Relaxed structures from a DFT study of Si on F's site in YF3 (Pnma)

They can include metastable forms and reference structures, such as a clean host or a free molecule. Learned potentials proposed many of the starting structures, and made any amorphous part.

A periodic cell (F71SiY24, charge -3), relaxed in HSE06 with forces of up to 0.11 eV/Å left:
96
Lattice="6.3732 -6.8609 4.3766 -6.3732 -6.8609 -4.3766 6.3732 0 -8.7532" pbc="T T T"
F 2.112 -6.485 -11.53
Y 2.325 -8.588 -10.688
F 1.149 -7.296 -9.21
Si 3.577 -4.155 -9.167
Y 5.51 -8.594 -8.998
Y 5.309 -1.945 -8.9
Y 1.017 -5.081 -8.463
F 3.347 -8.591 -8.343
F 5.28 -10.758 -8.21
F -1.013 -6.45 -8.222
F 5.427 -6.494 -8.103
F 5.941 -3.764 -7.56
F 8.427 -6.372 -7.201
F 8.529 -3.823 -7.194
F 2.169 -10.69 -7.093
F 2.232 -6.422 -7.052
F 0.174 -8.599 -6.951
F 6.539 -8.638 -7.022
Y 4.044 -12.032 -6.782
F 6.49 -1.517 -6.842
Y 4.16 -5.09 -6.705
F 1.942 -3.881 -6.718
Y 8.738 -8.769 -6.319
Y 2.398 -8.581 -6.294
F 6.246 -12.035 -6.169
F -0.162 -5.262 -6.187
Y 2.28 -1.707 -6.161
F -2.121 -7.338 -6.073
F 4.261 -9.882 -6.009
F 4.259 -7.354 -5.976
F 10.419 -7.226 -5.873
F 6.22 -5.379 -5.889
F 4.206 -2.932 -5.927
F 4.197 -0.372 -5.891
F 7.239 -9.85 -4.966
F 1.052 -9.918 -4.931
F 1.128 -7.352 -4.938
F 7.465 -7.363 -4.866
F -3.418 -5.278 -4.923
F 7.421 -3.009 -4.933
F 0.944 -2.932 -4.759
F 3.027 -11.987 -4.736
Y -0.807 -8.645 -4.711
F 3.112 -5.171 -4.673
F 9.353 -5.112 -4.743
Y 5.54 -8.568 -4.586
Y 5.566 -1.672 -4.643
Y 0.893 -5.167 -4.196
Y 0.781 -12.047 -4.054
F -1.081 -4.077 -4.104
F -3.039 -8.582 -4.01
F 3.322 -8.632 -3.987
Y 7.222 -5.181 -4.027
F -0.953 -6.586 -3.942
F 3.318 -1.703 -3.939
F -1.092 -10.764 -3.831
F 5.318 -10.739 -3.809
F 11.649 -6.423 -3.806
F 5.349 -3.856 -3.805
F 9.7 -8.252 -3.654
F 5.345 -6.467 -3.738
F 2.157 -13.298 -2.756
F 2.187 -6.481 -2.768
F 2.109 -10.759 -2.743
F 0.151 -8.644 -2.704
Y -2.348 -5.277 -2.717
F 2.186 -3.877 -2.744
F 0.37 -1.539 -2.721
F 6.541 -8.612 -2.585
F 8.462 -6.343 -2.585
Y 4.049 -12.029 -2.513
Y 4.021 -5.173 -2.453
F 0.016 -5.215 -2.085
Y 2.306 -8.609 -1.952
Y 2.334 -1.71 -1.887
F -0.195 -12.072 -1.828
F 4.181 -9.877 -1.665
F -2.134 -7.358 -1.693
F 6.191 -5.113 -1.739
F 4.24 -3.028 -1.65
F -2.173 -9.892 -1.634
F 4.252 -7.328 -1.65
F 0.896 -9.912 -0.675
F 0.926 -7.313 -0.696
F 0.944 -3.019 -0.676
F 7.287 -7.247 -0.548
F 3.001 -5.15 -0.468
F 0.996 -0.484 -0.52
Y 5.381 -8.63 -0.088
Y 0.779 -5.16 0.07
Y 0.762 -12.09 0.226
F 3.037 -8.493 0.178
F 5.19 -6.449 0.583
F 2.122 -10.73 1.319
F 4.543 -9.286 1.859
Y 3.909 -5.189 1.946

A periodic cell (F71SiY24, charge -4, net moment 1 μB), relaxed in HSE06 with forces of up to 0.13 eV/Å left:
96
Lattice="6.3732 -6.8609 4.3766 -6.3732 -6.8609 -4.3766 6.3732 0 -8.7532" pbc="T T T"
F 2.184 -6.372 -11.463
Y 2.314 -8.534 -10.695
F 1.092 -7.335 -9.261
Y 5.507 -8.562 -9.069
Si 3.281 -3.827 -8.963
Y 5.392 -1.858 -9.005
Y 0.865 -5.001 -8.48
F 3.356 -8.645 -8.388
F 5.323 -10.728 -8.185
F -1.05 -6.449 -8.173
F 5.345 -6.385 -8.219
F 5.855 -3.809 -7.693
F 6.612 -8.381 -7.241
F 2.306 -6.548 -7.207
F 2.145 -10.716 -7.127
F 8.482 -6.372 -7.116
F 8.55 -3.84 -7.144
F 6.526 -1.557 -6.966
F 0.161 -8.595 -6.943
Y 4.025 -12.141 -6.821
Y 4.144 -5.156 -6.72
Y 2.192 -2.123 -6.746
Y 8.661 -8.707 -6.412
Y 2.406 -8.609 -6.339
F 1.981 -4.373 -6.255
F 6.192 -12.198 -6.189
F -0.246 -5.268 -6.192
F 4.194 -9.938 -5.992
F 4.317 -7.421 -5.997
F -2.129 -7.301 -5.96
F 6.267 -5.406 -5.953
F 4.176 -3.001 -5.889
F 4.253 -0.371 -5.864
F 6.867 -9.961 -5.516
F 1.15 -7.306 -4.99
F 7.412 -3.024 -4.973
F 1.065 -9.873 -4.931
F -5.246 -7.311 -4.864
F -3.357 -5.235 -4.863
F 3.009 -12.004 -4.755
F 7.497 -7.514 -4.796
F 9.396 -5.162 -4.75
F 1.051 -2.829 -4.769
Y -0.794 -8.581 -4.679
F 3.315 -5.345 -4.556
Y 5.522 -1.671 -4.647
Y 5.516 -8.64 -4.509
Y 0.985 -5.122 -4.303
Y 0.816 -12.058 -4.096
F -0.933 -4.059 -4.096
F 3.305 -8.597 -3.956
Y 7.232 -5.182 -4.045
F -2.992 -8.574 -3.943
F 11.747 -6.376 -3.937
F -1.039 -10.737 -3.802
F 5.227 -10.739 -3.775
F -0.888 -6.508 -3.82
F 5.391 -3.876 -3.783
F 9.962 -7.93 -3.673
F 5.44 -6.487 -3.716
F 3.513 -1.729 -3.74
F 2.194 -3.89 -2.763
F 2.15 -13.313 -2.73
F 2.112 -10.75 -2.746
F 0.138 -8.616 -2.663
F 2.096 -6.43 -2.737
F 8.398 -6.368 -2.608
F 0.263 -1.585 -2.559
Y 4 -12.048 -2.47
Y -2.282 -5.054 -2.537
F 6.301 -8.589 -2.406
Y 4.049 -5.172 -2.438
Y 2.312 -8.576 -1.941
Y 2.368 -1.722 -1.896
F -0.151 -12.065 -1.825
F -0.116 -5.045 -1.83
F -2.157 -9.872 -1.654
F 4.204 -7.287 -1.663
F 6.19 -5.088 -1.724
F 4.139 -9.875 -1.593
F -2.157 -7.266 -1.645
F 4.246 -3.04 -1.572
F 0.93 -9.886 -0.678
F 0.941 -7.255 -0.704
F 1.064 -3.011 -0.602
F 7.26 -7.227 -0.48
F 3.043 -5.151 -0.421
Y 5.477 -8.6 -0.136
Y 0.827 -12.056 0.244
F 3.067 -8.406 0.184
Y 0.872 -5.168 0.178
F 5.197 -6.421 0.564
F 2.171 -10.679 1.31
F 4.468 -9.496 1.81
Y 3.989 -5.167 1.956
F 4.14 -7.289 2.738

A periodic cell (F71SiY24, charge -5), relaxed in HSE06 with forces of up to 0.12 eV/Å left:
96
Lattice="6.3732 -6.8609 4.3766 -6.3732 -6.8609 -4.3766 6.3732 0 -8.7532" pbc="T T T"
F 2.203 -6.388 -11.456
Y 2.333 -8.534 -10.668
F 1.112 -7.36 -9.239
Y 5.54 -8.564 -9.032
Si 3.358 -3.946 -8.971
Y 5.388 -1.875 -9.029
Y 0.89 -4.875 -8.471
F 3.376 -8.648 -8.368
F 5.321 -10.741 -8.179
F -1.082 -6.448 -8.232
F 5.385 -6.404 -8.19
F 5.871 -3.764 -7.699
F 6.72 -8.377 -7.276
F 2.139 -10.721 -7.121
F 2.315 -6.559 -7.141
F 8.49 -6.316 -7.133
F 8.553 -3.805 -7.147
F 6.537 -1.538 -6.955
F 0.164 -8.591 -6.937
Y 4.013 -12.134 -6.83
Y 4.131 -5.179 -6.69
Y 2.143 -2.091 -6.736
Y 2.447 -8.603 -6.293
F 1.931 -4.337 -6.282
F 6.179 -12.289 -6.24
Y 8.667 -8.78 -6.197
F -0.27 -5.297 -6.17
F 4.186 -9.972 -5.982
F 4.366 -7.442 -5.998
F -2.12 -7.305 -5.963
F 6.252 -5.324 -5.965
F 4.205 -0.455 -6.009
F 4.166 -3.017 -5.895
F 6.789 -10.059 -5.678
F 1.15 -7.31 -4.96
F 7.41 -3.023 -4.967
F 1.078 -9.879 -4.926
F 7.398 -7.355 -4.909
F -3.396 -5.259 -4.884
F 2.997 -12.046 -4.775
F -5.245 -7.309 -4.846
Y -0.774 -8.582 -4.686
F 9.395 -5.146 -4.746
F 1.018 -2.84 -4.721
Y 5.521 -1.658 -4.681
F 3.275 -5.328 -4.562
Y 5.627 -8.695 -4.415
Y 0.961 -5.113 -4.276
Y 0.818 -12.055 -4.088
Y 7.215 -5.17 -4.052
F -0.981 -4.049 -4.097
F 9.769 -7.992 -3.95
F 11.69 -6.415 -3.963
F -2.981 -8.568 -3.944
F 3.32 -8.6 -3.934
F 5.185 -10.763 -3.773
F -1.032 -10.717 -3.798
F -0.902 -6.513 -3.827
F 5.376 -3.861 -3.784
F 5.414 -6.468 -3.699
F 3.527 -1.704 -3.741
F 2.123 -10.757 -2.758
F 2.217 -3.868 -2.764
F 2.154 -13.317 -2.722
F 0.16 -8.616 -2.667
F 2.11 -6.424 -2.74
F 8.389 -6.399 -2.643
Y 4 -12.063 -2.467
Y -2.276 -5.071 -2.528
F -1.863 -2.633 -2.476
F 0.272 -1.553 -2.545
Y 4.047 -5.168 -2.44
F 6.244 -8.517 -2.26
Y 2.328 -8.578 -1.912
F -0.048 -5.052 -1.908
Y 2.377 -1.714 -1.891
F -0.141 -12.065 -1.819
F 6.202 -5.078 -1.727
F -2.138 -9.871 -1.636
F 4.133 -9.884 -1.59
F -2.125 -7.285 -1.638
F 4.17 -7.26 -1.625
F 4.257 -3.033 -1.57
F 0.931 -9.907 -0.682
F 0.955 -7.242 -0.72
F 1.065 -3.009 -0.623
F 7.294 -7.224 -0.447
F 3.04 -5.11 -0.425
Y 5.437 -8.577 -0.087
F 3.094 -8.434 0.227
Y 0.861 -5.157 0.181
Y 0.812 -12.068 0.281
F 5.213 -6.372 0.526
F 2.212 -10.689 1.302
Y 3.985 -5.155 1.95
F 4.198 -7.253 2.656

A periodic cell (F71SiY24, charge -5, net moment 2 μB), relaxed in HSE06:
96
Lattice="6.3732 -6.8609 4.3766 -6.3732 -6.8609 -4.3766 6.3732 0 -8.7532" pbc="T T T"
F 2.215 -6.373 -11.456
Y 2.316 -8.529 -10.699
F 1.1 -7.352 -9.237
Y 5.513 -8.569 -9.052
Y 5.375 -2.044 -9.058
Si 3.249 -3.839 -8.926
Y 0.879 -4.966 -8.452
F 3.354 -8.638 -8.381
F 5.357 -13.169 -8.329
F 5.336 -10.691 -8.164
F -1.052 -6.461 -8.168
F 5.336 -6.366 -8.234
F 5.896 -3.809 -7.549
F 6.605 -8.356 -7.219
F 2.297 -6.551 -7.173
F 2.143 -10.715 -7.12
F 8.44 -6.35 -7.123
F 8.557 -3.833 -7.143
F 0.157 -8.599 -6.945
F 6.542 -1.535 -6.946
Y 4.038 -12.147 -6.84
Y 2.185 -2.108 -6.772
Y 4.144 -5.146 -6.703
Y 8.667 -8.695 -6.395
Y 2.402 -8.608 -6.331
F 1.958 -4.364 -6.261
F 6.199 -12.206 -6.183
F -0.265 -5.258 -6.181
F 4.193 -9.934 -5.998
F 4.313 -7.426 -5.997
F -2.14 -7.302 -5.972
F 6.231 -5.474 -5.895
F 4.137 -2.996 -5.867
F 4.248 -0.366 -5.873
F 6.866 -9.97 -5.529
F 1.139 -7.309 -4.976
F 7.411 -3.036 -4.969
F 1.056 -9.874 -4.929
F -5.214 -7.291 -4.874
F -3.387 -5.216 -4.906
F 2.991 -12.004 -4.762
F 7.5 -7.535 -4.757
F 1.049 -2.823 -4.767
Y -0.801 -8.576 -4.682
F 9.382 -5.153 -4.74
Y 5.525 -1.666 -4.675
F 3.306 -5.341 -4.563
Y 5.521 -8.657 -4.5
Y 0.968 -5.123 -4.278
Y 0.804 -12.05 -4.084
F -0.95 -4.028 -4.099
F 3.3 -8.608 -3.966
Y 7.226 -5.183 -4.031
F -2.974 -8.574 -3.938
F -0.941 -6.513 -3.87
F -1.055 -10.735 -3.809
F 5.185 -10.747 -3.795
F 5.386 -3.878 -3.787
F 9.965 -7.959 -3.699
F 5.429 -6.501 -3.695
F 3.523 -1.709 -3.742
F 2.107 -10.74 -2.756
F 2.158 -6.465 -2.756
F 2.231 -3.876 -2.781
F 2.143 -13.312 -2.748
F 0.141 -8.617 -2.67
F 8.4 -6.38 -2.611
F 0.266 -1.628 -2.562
Y 3.993 -12.052 -2.477
F 6.281 -8.571 -2.378
Y 4.051 -5.174 -2.439
Y -2.214 -5.016 -2.442
F 0.08 -5.162 -2.063
Y 2.313 -8.576 -1.934
Y 2.37 -1.708 -1.904
F -0.142 -12.046 -1.839
F 6.197 -5.085 -1.728
F -2.151 -9.877 -1.64
F 4.135 -9.867 -1.605
F -2.124 -7.274 -1.64
F 4.213 -7.285 -1.644
F 4.253 -3.035 -1.576
F 0.939 -9.88 -0.667
F 0.928 -7.254 -0.713
F 1.153 -3.011 -0.581
F 7.255 -7.22 -0.474
F 3.041 -5.152 -0.429
Y 5.47 -8.594 -0.139
Y 0.823 -5.12 0.092
F 3.042 -8.395 0.177
Y 0.843 -12.07 0.262
F 5.197 -6.418 0.565
F 2.193 -10.683 1.33
F 4.427 -9.455 1.796
Y 3.963 -5.175 1.954
F 4.112 -7.269 2.724

A periodic cell (F71SiY24, charge -5), relaxed in HSE06:
96
Lattice="6.3732 -6.8609 4.3766 -6.3732 -6.8609 -4.3766 6.3732 0 -8.7532" pbc="T T T"
F 2.198 -6.381 -11.457
Y 2.314 -8.546 -10.69
F 1.104 -7.398 -9.263
Y 5.517 -8.561 -9.065
Si 3.308 -3.847 -8.985
Y 5.369 -1.868 -8.993
Y 0.856 -4.862 -8.488
F 3.364 -8.657 -8.396
F 5.324 -10.719 -8.202
F 5.345 -6.379 -8.246
F -0.997 -6.456 -8.129
F 5.86 -3.801 -7.678
F 6.658 -8.318 -7.29
F 2.328 -6.559 -7.202
F 2.125 -10.705 -7.128
F 8.497 -6.356 -7.143
F 8.553 -3.841 -7.149
F 6.531 -1.552 -6.978
F 0.165 -8.62 -6.929
Y 4.018 -12.134 -6.828
Y 2.101 -2.146 -6.775
Y 4.136 -5.166 -6.71
Y 8.652 -8.737 -6.39
Y 2.453 -8.596 -6.314
F 1.976 -4.386 -6.256
F 6.211 -12.232 -6.248
F -0.277 -5.212 -6.157
F 4.191 -9.963 -6.016
F 4.355 -7.432 -6.017
F -2.122 -7.311 -5.953
F 6.273 -5.406 -5.971
F 4.17 -3.002 -5.89
F 4.306 -0.312 -5.833
F 6.829 -9.999 -5.7
F 1.146 -7.3 -4.997
F 7.4 -3.053 -4.994
F 1.077 -9.873 -4.913
F -5.242 -7.307 -4.851
F -3.376 -5.266 -4.883
F 2.974 -12.019 -4.76
F 7.517 -7.453 -4.832
F 1.023 -2.845 -4.758
Y -0.778 -8.589 -4.696
F 9.395 -5.146 -4.741
F 3.308 -5.35 -4.556
Y 5.521 -1.666 -4.649
Y 5.636 -8.713 -4.414
Y 0.969 -5.116 -4.291
Y 0.813 -12.056 -4.083
Y 7.224 -5.183 -4.051
F -0.964 -4.049 -4.067
F -2.991 -8.581 -3.952
F 3.318 -8.601 -3.956
F 11.722 -6.363 -3.975
F 5.129 -10.788 -3.839
F -1.045 -10.737 -3.8
F -0.888 -6.517 -3.828
F 5.386 -3.882 -3.783
F 5.445 -6.485 -3.709
F 3.523 -1.716 -3.72
F 9.972 -7.956 -3.611
F 2.09 -6.433 -2.756
F 2.202 -3.879 -2.77
F 2.152 -13.321 -2.718
F 2.112 -10.757 -2.74
F 0.142 -8.624 -2.67
F 8.387 -6.363 -2.612
F 0.273 -1.577 -2.55
Y 3.999 -12.069 -2.473
Y -2.275 -5.069 -2.523
Y 4.047 -5.177 -2.449
F 6.236 -8.469 -2.27
Y 2.32 -8.581 -1.949
F -0.074 -5.055 -1.871
Y 2.367 -1.722 -1.881
F -0.143 -12.064 -1.828
F -2.152 -9.876 -1.658
F -2.145 -7.281 -1.657
F 6.176 -5.088 -1.703
F 4.14 -9.881 -1.6
F 4.156 -7.259 -1.637
F 4.25 -3.045 -1.572
F 0.933 -9.888 -0.68
F 0.949 -7.246 -0.732
F 1.059 -3.018 -0.604
F 7.269 -7.219 -0.425
F 3.032 -5.128 -0.436
Y 5.456 -8.589 -0.109
F 3.066 -8.424 0.19
Y 0.862 -5.168 0.177
Y 0.823 -12.062 0.264
F 5.177 -6.422 0.582
F 2.226 -10.69 1.266
F 4.483 -9.458 1.847
Y 3.985 -5.166 1.97
F 4.103 -7.282 2.771

A periodic cell (F71SiY24, charge +5), relaxed in DD-RSH-CAM with forces of up to 0.11 eV/Å left:
96
Lattice="6.3732 -6.8609 4.3766 -6.3732 -6.8609 -4.3766 6.3732 0 -8.7532" pbc="T T T"
F 2.06 -6.352 -11.52
Y 2.247 -8.549 -10.796
F 4.077 -3.027 -10.128
F 2.702 -4.787 -9.409
F 0.981 -7.353 -9.301
Y 5.647 -1.352 -9.228
Y 5.347 -8.502 -8.998
Si 3.148 -3.324 -8.788
F 3.293 -8.532 -8.25
Y 0.687 -5.46 -8.324
F 5.346 -13.159 -8.249
F 5.35 -10.629 -8.154
F -1.163 -6.518 -8.194
F 3.602 -1.866 -8.151
F 4.482 -4.02 -8.133
F 5.322 -6.385 -8.017
F 2.208 -3.641 -7.469
F 8.541 -3.772 -7.225
Y 8.454 -8.394 -7.13
F 2.341 -6.188 -7.07
F 6.439 -1.724 -7.084
F 2.181 -10.738 -7.013
F 0.139 -8.564 -7.001
F 8.336 -6.251 -6.913
Y 4.097 -11.961 -6.747
F 6.379 -8.515 -6.629
Y 2.275 -8.62 -6.274
F 6.371 -4.781 -6.341
Y 4.318 -5.344 -6.229
F -0.131 -5.195 -6.191
F 6.268 -11.943 -6.075
Y 2.377 -1.544 -6.071
F -2.173 -7.276 -6.014
F 4.279 -0.427 -6.011
F 4.194 -9.897 -5.923
F 4.104 -7.439 -5.864
F 4.058 -3.062 -5.879
F 8.219 -9.415 -5.076
F 1.076 -3.017 -4.972
F 0.959 -9.852 -4.896
F 1.045 -7.281 -4.914
F -5.248 -7.174 -4.948
F 7.423 -2.934 -4.902
F -3.317 -5.133 -4.807
F 9.443 -5.064 -4.777
F 3.02 -11.993 -4.72
Y -0.872 -8.568 -4.638
Y 5.493 -1.79 -4.64
Y 5.319 -8.673 -4.463
F 5.872 -6.533 -4.46
F 3.07 -5.273 -4.461
Y 0.772 -11.975 -4.095
Y 7.348 -4.976 -4.053
F 3.174 -8.667 -4
F -3.084 -8.527 -4.037
Y 0.831 -5.142 -4.048
F 3.29 -1.668 -3.965
F 5.516 -10.778 -3.872
F -1.01 -6.429 -3.869
F 5.289 -4.026 -3.946
F -1.11 -10.709 -3.841
F -1.062 -3.799 -3.83
F 2.104 -13.276 -2.754
F 8.591 -6.468 -2.849
F 6.683 -8.567 -2.67
Y -2.381 -5.256 -2.712
F 2.034 -10.735 -2.636
F 2.072 -3.841 -2.623
F 0.104 -1.613 -2.603
Y 3.95 -12.021 -2.483
F 0.073 -8.509 -2.489
F 2.009 -6.403 -2.533
Y 3.978 -5.093 -2.296
F 4.38 -7.296 -2.076
Y 2.255 -8.566 -2.031
F 4.282 -9.835 -1.854
F 6.204 -5.163 -1.879
Y 2.355 -1.673 -1.922
F -0.233 -12.012 -1.775
F -0.347 -5.144 -1.706
F 4.226 -2.965 -1.682
F -2.226 -9.762 -1.635
F -2.293 -7.203 -1.599
F 7.367 -7.232 -0.543
F 0.772 -2.957 -0.527
F 1.044 -9.672 -0.363
Y 5.574 -8.553 -0.434
F 2.972 -5.226 -0.325
F 1.054 -7.328 -0.214
F 3.407 -8.445 -0.017
Y 0.832 -11.884 0.233
Y 0.799 -5.073 0.25
F 5.249 -6.408 0.459
F 2.28 -10.623 1.484
Y 3.983 -5.063 1.927
F 3.986 -7.412 2.6

A periodic cell (F71SiY24, charge +4, net moment 1 μB), relaxed in DD-RSH-CAM with forces of up to 0.14 eV/Å left:
96
Lattice="6.3732 -6.8609 4.3766 -6.3732 -6.8609 -4.3766 6.3732 0 -8.7532" pbc="T T T"
F 2.07 -6.369 -11.457
Y 2.287 -8.604 -10.748
F 3.996 -3.025 -10.172
F 0.998 -7.378 -9.299
Y 5.656 -1.419 -9.158
Y 5.424 -8.556 -9.032
Si 3.162 -3.484 -8.79
Y 0.697 -5.449 -8.364
F 3.313 -8.605 -8.338
F 5.359 -13.213 -8.216
F 5.311 -10.712 -8.204
F -1.137 -6.509 -8.208
F 4.635 -3.985 -8.185
F 3.451 -1.96 -8.193
F 5.355 -6.385 -8.102
F 2.353 -3.876 -7.373
F 2.356 -6.331 -7.175
F 8.544 -3.801 -7.23
F 2.164 -10.791 -7.09
F 8.508 -6.247 -7.128
F 6.471 -1.766 -7.066
F 0.172 -8.57 -6.989
F 6.349 -8.718 -6.89
Y 8.453 -8.361 -6.854
Y 4.073 -11.985 -6.768
Y 2.333 -8.664 -6.322
Y 4.28 -5.367 -6.305
F 6.387 -5.013 -6.252
F -0.095 -5.212 -6.217
F 6.264 -11.964 -6.076
F 4.217 -7.483 -6.004
F -2.143 -7.301 -6.03
Y 2.379 -1.587 -6.042
F 4.295 -0.477 -6.021
F 4.193 -9.93 -5.915
F 4.134 -3.074 -5.903
F 8.059 -9.829 -5
F 7.396 -7.375 -5.035
F 1.053 -3.035 -4.961
F 1.035 -9.873 -4.919
F 1.091 -7.302 -4.948
F -5.243 -7.223 -4.916
F 7.426 -3.021 -4.939
F -3.313 -5.181 -4.798
F 9.423 -5.137 -4.81
F 3.043 -12.04 -4.729
Y -0.817 -8.595 -4.669
Y 5.484 -8.605 -4.563
F 2.984 -5.184 -4.605
Y 5.533 -1.825 -4.632
Y 0.809 -12 -4.093
F 5.295 -6.349 -4.095
Y 0.835 -5.161 -4.051
Y 7.316 -5.177 -4.109
F 3.341 -8.585 -3.952
F -3.049 -8.542 -4.025
F 3.308 -1.699 -3.958
F 5.542 -10.736 -3.859
F -1.003 -6.452 -3.901
F 5.351 -3.941 -3.878
F -1.04 -10.716 -3.843
F -1.055 -3.836 -3.807
F 8.609 -6.485 -2.751
F 2.133 -13.296 -2.729
F 2.107 -10.742 -2.697
Y -2.378 -5.283 -2.727
F 2.095 -3.857 -2.651
F 6.667 -8.563 -2.631
F 2.068 -6.418 -2.606
F 0.095 -1.656 -2.551
Y 3.976 -12.021 -2.483
F 0.128 -8.509 -2.544
Y 4.042 -5.148 -2.401
Y 2.325 -8.588 -1.982
Y 2.382 -1.711 -1.9
F -0.187 -12.032 -1.771
F 4.299 -7.317 -1.785
F -0.3 -5.175 -1.763
F 6.235 -5.22 -1.838
F 4.273 -9.88 -1.732
F -2.175 -9.797 -1.679
F 4.251 -2.991 -1.681
F -2.255 -7.221 -1.613
F 1.016 -9.794 -0.498
F 7.375 -7.279 -0.487
F 0.806 -3 -0.529
F 3.022 -5.154 -0.43
Y 5.542 -8.566 -0.344
F 1.083 -7.388 -0.293
Y 0.829 -11.912 0.242
F 3.387 -8.555 0.212
Y 0.871 -5.129 0.174
F 5.28 -6.424 0.544
F 2.235 -10.674 1.516
Y 4.034 -5.072 1.925
F 4.033 -7.397 2.721

A periodic cell (F71SiY24, charge +3), relaxed in DD-RSH-CAM with forces of up to 0.13 eV/Å left:
96
Lattice="6.3732 -6.8609 4.3766 -6.3732 -6.8609 -4.3766 6.3732 0 -8.7532" pbc="T T T"
F 2.072 -6.392 -11.478
Y 2.296 -8.606 -10.734
F 3.985 -2.937 -10.272
F 1.017 -7.361 -9.289
Y 5.631 -1.505 -9.108
Y 5.446 -8.562 -9.042
Si 3.168 -3.647 -8.889
Y 0.754 -5.381 -8.399
F 3.335 -8.596 -8.322
F 5.346 -13.244 -8.215
F 5.317 -10.724 -8.202
F -1.102 -6.485 -8.214
F 4.938 -3.798 -8.236
F 3.409 -2.07 -8.249
F 5.319 -6.368 -8.144
F 8.489 -6.29 -7.163
F 2.318 -3.844 -7.228
F 8.518 -3.822 -7.194
F 2.168 -10.785 -7.083
F 2.287 -6.39 -7.133
F 0.176 -8.578 -6.969
F 6.507 -1.743 -7.046
F 6.381 -8.661 -6.92
Y 4.066 -11.994 -6.772
Y 8.511 -8.394 -6.745
Y 4.191 -5.296 -6.467
Y 2.346 -8.646 -6.299
F -0.097 -5.197 -6.213
F 6.323 -5.077 -6.209
F 6.245 -11.977 -6.093
Y 2.375 -1.647 -6.089
F 4.232 -7.403 -5.969
F -2.144 -7.303 -6.039
F 4.282 -0.49 -6.031
F 4.215 -9.9 -5.94
F 4.197 -3.062 -5.907
F 7.96 -9.845 -4.977
F 7.412 -7.359 -5.009
F 1.041 -9.871 -4.91
F 1.079 -7.306 -4.934
F -5.281 -7.242 -4.933
F 1.038 -3.029 -4.932
F 7.418 -3.015 -4.931
F -3.318 -5.186 -4.797
F 9.399 -5.134 -4.813
F 3.051 -12.03 -4.735
Y -0.826 -8.596 -4.669
F 3.007 -5.186 -4.657
Y 5.504 -8.584 -4.566
Y 5.538 -1.8 -4.612
Y 0.816 -12.004 -4.089
Y 0.832 -5.164 -4.064
Y 7.286 -5.173 -4.097
F 3.351 -8.591 -3.952
F -3.046 -8.549 -4.013
F 3.305 -1.708 -3.972
F 5.518 -10.727 -3.859
F -1.016 -6.45 -3.887
F 5.342 -6.399 -3.939
F -1.049 -10.725 -3.845
F 5.36 -3.926 -3.837
F -1.071 -3.848 -3.816
F 8.602 -6.497 -2.754
F 2.139 -13.294 -2.731
F 2.122 -10.744 -2.701
F 2.093 -6.421 -2.654
Y -2.393 -5.266 -2.67
F 2.111 -3.863 -2.688
F 6.634 -8.575 -2.608
F 0.126 -8.533 -2.573
Y 3.999 -12.017 -2.484
F 0.075 -1.681 -2.546
Y 4.041 -5.153 -2.412
Y 2.319 -8.58 -1.974
Y 2.369 -1.715 -1.907
F -0.189 -12.015 -1.785
F -0.27 -5.153 -1.783
F 6.238 -5.199 -1.795
F 4.257 -9.874 -1.71
F -2.177 -9.817 -1.669
F 4.267 -7.315 -1.732
F 4.238 -2.989 -1.675
F -2.239 -7.252 -1.63
F 1.006 -9.802 -0.526
F 7.388 -7.297 -0.496
F 0.906 -2.979 -0.545
F 1.032 -7.342 -0.404
F 3.002 -5.139 -0.435
Y 5.535 -8.571 -0.323
Y 0.823 -11.94 0.225
F 3.361 -8.546 0.246
Y 0.835 -5.113 0.186
F 5.287 -6.431 0.552
F 2.192 -10.681 1.501
Y 4.017 -5.088 1.92
F 4.057 -7.338 2.755
